Ag2 Cu1 Ni1 in C2/m; DFT (r2SCAN); atomic volume 14.2 Å3/atom
Al1 Ga2 P1 Sb2 in Imm2, with the lattice vectors of Ga2AlPAs2; DFT (r2SCAN); calculated direct gap Eg,dir 0.614 eV
Bi2 O2 Se1 in I4/mmm; DFT (r2SCAN); ΔHf -1.07 eV/atom [lab value: formation enthalpy -438 kJ/mol (give or take 0.035, at 298 K, from decomposition pressures)]
Ag1 In1 Mg1 Te3 in Cm; HSE03; θD from elastic constants 168.4 K